{"compound": "Sn₂GeSi₃N₈", "space_group": "Pm, monoclinic", "method": "r2SCAN+rVV10", "mean atomic volume [Å3/atom]": 12.3}
{"compound": "Os₂P₂NCl", "space_group": "Pc, monoclinic", "method": "SevenNet-l3i5+D3(BJ) (machine-learned potential)", "mean atomic volume [Å3/atom]": 13.8}
{"compound": "MgZn₃O₄", "space_group": "P-43m, cubic", "method": "PET-MAD-S 1.6 (machine-learned potential)", "mean atomic volume [Å3/atom]": 11.8}
{"compound": "BiSbTe₃", "space_group": "P2₁/m, monoclinic", "method": "PET-MAD-S 1.6+D3(BJ) (machine-learned potential)", "mean atomic volume [Å3/atom]": 34.1}
{"compound": "NbMo2", "space_group": "Fmmm", "method": "DFT (PBE)", "mean atomic volume [Å3/atom]": 16.5}
{"compound": "fluorite-type PtSn₂", "space_group": "Fm-3m, cubic", "method": "DFT (PBE)", "mean atomic volume [Å3/atom]": 23.4, "measured": "volume = 22.19 Å³/atom (diffraction)"}
{"compound": "TaNbTc2", "space_group": "Fm-3m", "method": "SevenNet-0 (machine-learned potential)", "mean atomic volume [Å3/atom]": 16.3}
{"compound": "Hg", "space_group": "P6₃/mmc, hexagonal", "method": "PET-OMat-S (machine-learned potential)", "mean atomic volume [Å3/atom]": 32.6, "measured": "Hg (P21/c): volume = 45.13 Å³/atom (diffraction)"}
{"compound": "ZnHgIn₄S₈", "space_group": "F-43m, cubic", "method": "PBE+D3(BJ)", "mean atomic volume [Å3/atom]": 22.6}
{"compound": "Mo₃Co₃Ge₂Si₂", "space_group": "Pm, monoclinic", "method": "r2SCAN+rVV10", "mean atomic volume [Å3/atom]": 13.8}
{"compound": "brookite TiO₂", "space_group": "Pbca, orthorhombic", "method": "DFT (PBE)", "mean atomic volume [Å3/atom]": 11.0, "measured": "volume = 10.72 Å³/atom (diffraction)"}
{"compound": "CuPt-ordered In2AsSb", "space_group": "R3m", "method": "DFT (PBE)", "mean atomic volume [Å3/atom]": 33.5}
{"compound": "wurtzite BN", "method": "DFT (PBEsol)", "mean atomic volume [Å3/atom]": 5.9, "measured": "BN (F-43m): volume = 5.91 Å³/atom (diffraction)"}
{"compound": "HfSnS₄", "space_group": "I-4m2, tetragonal", "method": "DFT (PBE)", "mean atomic volume [Å3/atom]": 26.1}
{"compound": "Cd₄SnSiO₈", "space_group": "C2/m, monoclinic", "method": "DFT (PBEsol)", "mean atomic volume [Å3/atom]": 13.0}
{"compound": "Mg₂SnSiN₄", "space_group": "P2₁, monoclinic", "method": "MACE-MPA-0 (machine-learned potential)", "mean atomic volume [Å3/atom]": 12.5}
{"compound": "LiAuI₄", "space_group": "P2₁/c, monoclinic", "method": "PBE+D3(BJ)", "mean atomic volume [Å3/atom]": 31.9, "measured": "volume = 33.09 Å³/atom (diffraction)"}
{"compound": "BaIn2Al2", "space_group": "Imm2", "method": "PET-OMAD-S (machine-learned potential)", "mean atomic volume [Å3/atom]": 25.9}
{"compound": "CoFe", "space_group": "Imma, orthorhombic", "method": "MEAM (force field)", "mean atomic volume [Å3/atom]": 11.6, "measured": "CoFe (Pm-3m): volume = 11.66 Å³/atom (diffraction)"}
{"compound": "AlGa₃N₄", "space_group": "P1, triclinic", "method": "MACE-MPA-0 (machine-learned potential)", "mean atomic volume [Å3/atom]": 11.4}
{"compound": "InGaBi₂", "space_group": "P-4m2, tetragonal", "method": "MACE-MPA-0 (machine-learned potential)", "mean atomic volume [Å3/atom]": 29.7}
{"compound": "AgCuAl₄", "space_group": "Cmme, orthorhombic", "method": "DFT (PBEsol)", "mean atomic volume [Å3/atom]": 16.0}
{"compound": "Bi₂Te₃", "space_group": "R-3m, rhombohedral", "method": "PET-OMat-S+D3(BJ) (machine-learned potential)", "mean atomic volume [Å3/atom]": 33.8, "measured": "volume = 33.87 Å³/atom (diffraction)"}
{"compound": "rock-salt LuBi", "space_group": "Fm-3m, cubic", "method": "PET-OMAD-S (machine-learned potential)", "mean atomic volume [Å3/atom]": 29.8}
{"compound": "GeC₅", "space_group": "P3m1, trigonal", "method": "SevenNet-0 (machine-learned potential)", "mean atomic volume [Å3/atom]": 7.3}
{"compound": "orthorhombic NiGe", "method": "MACE-MPA-0 (machine-learned potential)", "mean atomic volume [Å3/atom]": 13.7, "measured": "volume = 13.40 Å³/atom (diffraction)"}
{"compound": "Ru2PtNi", "space_group": "P3m1", "method": "PET-OMat-S (machine-learned potential)", "mean atomic volume [Å3/atom]": 13.6}
{"compound": "Bi₂InSbTe₆", "space_group": "Pm, monoclinic", "method": "r2SCAN+D3(BJ)", "mean atomic volume [Å3/atom]": 33.5}
{"compound": "NaLi₃H₄", "space_group": "Pm-3m, cubic", "method": "PBEsol+D3(BJ)", "mean atomic volume [Å3/atom]": 8.9}
{"compound": "ZnAsS", "space_group": "Pnma, orthorhombic", "method": "r2SCAN meta-GGA", "mean atomic volume [Å3/atom]": 22.6}
{"compound": "Ga₃AlPAs₃", "space_group": "Cm, monoclinic", "method": "r2SCAN meta-GGA", "mean atomic volume [Å3/atom]": 22.1}
{"compound": "Al₃InAsSb₃", "space_group": "R3m, rhombohedral", "method": "DFT (PBEsol)", "mean atomic volume [Å3/atom]": 28.7}